Within PBE, a (11-20)-oriented AlGaSb2 surface (R3m) (slab thickness = 11.0 Å) is found to have an average nearest-neighbor distance ⟨dNN⟩ of 2.680 Å, a film thickness measured between the outermost atomic centers of 9.351 Å and a shortest nearest-neighbor distance of 2.659 Å.

tetragonal WO3 (P4/ncc) was studied in r2SCAN (remark: doubtful), where its c-axis lattice parameter equals 7.908 Å. Measurements on WO3 (P4/ncc) find a = 5.288, c = 7.863 Å (diffraction).

Sc3Cd2AgSn3 (Amm2) was studied in SevenNet-0 (machine-learned potential), where its incompressibility equals 67 GPa.

Within r2SCAN+SOC, Ni2CoSi6 (Immm) is found to have an electronic density of states near the Fermi level (within about 0.4 eV) of 0.137 states/eV per atom.

Within PBE, a (100)-oriented CoTiZrSi2 surface (I-4m2) (slab thickness = 3.8 Å) is found to have a specific surface energy of 1.65 J m-2.

Within PBEsol, a neutral vacancy on the sulfur sublattice (V_{S}) (next to 2 Mo and 1 W) in a sheet of MoW2S6 (27-atom host supercell) is found to have a thickness between the outermost atoms of 3.198 Å, a mean outward relaxation of the nearest neighbours around the defect of -0.016 Å and a largest host-atom relaxation distance of 0.066 Å.

Within PBEsol, a (110)-oriented chalcopyrite GaCuSe2 surface (slab thickness = 4.0 Å) is found to have an ionization potential of 5.60 eV.

Within HSEsol, a sheet of GeAsSe is found to have a conduction band minimum below the vacuum level of 3.53 eV.

a (10-10)-oriented hcp Hf surface (slab thickness = 5.5 Å) was studied in PBEsol, where its electron work function equals 4.06 eV. Experiment gives Hf (hcp, P63/mmc) a work function of 3.9 eV (photoemission).

Zn13Sr (Fm-3c) was studied in PBE, where its electronic density of states near the Fermi level (within about 0.4 eV) equals 0.145 states/eV per atom.

Within PBEsol, Pt2GeSi (Pm) is found to have a mean atomic volume of 15.5 Å³/atom.

Within PBE, manganese substituting for chromium (Mn_{Cr}) in CrMo3N4 (P-6m2) (substitution level 1/4) (remark: doubtful: it includes the strain energy of another functional's geometry) is found to have a substitution energy of 0.64 eV.